## Co (Fm-3m)
LDA results
D(E) averaged from about 0.2 eV below to about 0.2 eV above E$_{F}$: 1.300 states/eV per atom
average electron speed at the Fermi level: 3.383 10⁵ m/s
spin polarization P close to the Fermi level: -49.57 %
modulus of rigidity (Hill average): 128.3 GPa
VRH-averaged elastic modulus E: 333.2 GPa
elastic tensor component C$_{11}$: 375.3 GPa
experiment: Young's modulus 199.7 GPa (β (fcc), 298 K), C11 225 GPa (298 K); Co (P63/mmc): shear modulus 75 GPa

## MgZr$_{2}$N$_{3}$Cl (P4/mmm)
MACE-MPA-0 (machine-learned potential) results
elastic tensor component C$_{44}$: 27.82 GPa
Poisson's ratio (Hill): 0.298

## LaYGa$_{2}$O$_{6}$ (P4/mmm)
HSE06@PBE results
remark: doubtful: the pseudopotential, basis or grid may have caused an error
calculated VBM–CBM gap: 4.81 eV

## KBr (P6$_{3}$/mmc)
r2SCAN+D4 results
ΔE relative to the B1 phase: 77.24 meV/atom

## AgNbO3 (P4/mbm), +1% biaxial strain in the (001) plane
MACE-MPA-0 (machine-learned potential) results
volume: 12.9 Å³/atom
experiment: unstrained AgNbO3 (Pbcm): volume 12.15 Å³/atom (292 K, diffraction)

## P$_{2}$Te$_{3}$ (Pnma), (100) in-plane biaxial strain of -3%
PBE+D3(BJ) results
calculated VBM–CBM gap: 0.00 eV

## 4H-SiC, (0001) in-plane biaxial strain of -1%
GLLB-SC results
conduction-band effective mass: 0.36 m_e
experiment: unstrained SiC (4H, P63mc): electron mass 0.36 m_e (conductivity)

## YLaSi$_{2}$O$_{7}$ (C2)
PBEsol results
calculated direct band gap: 4.764 eV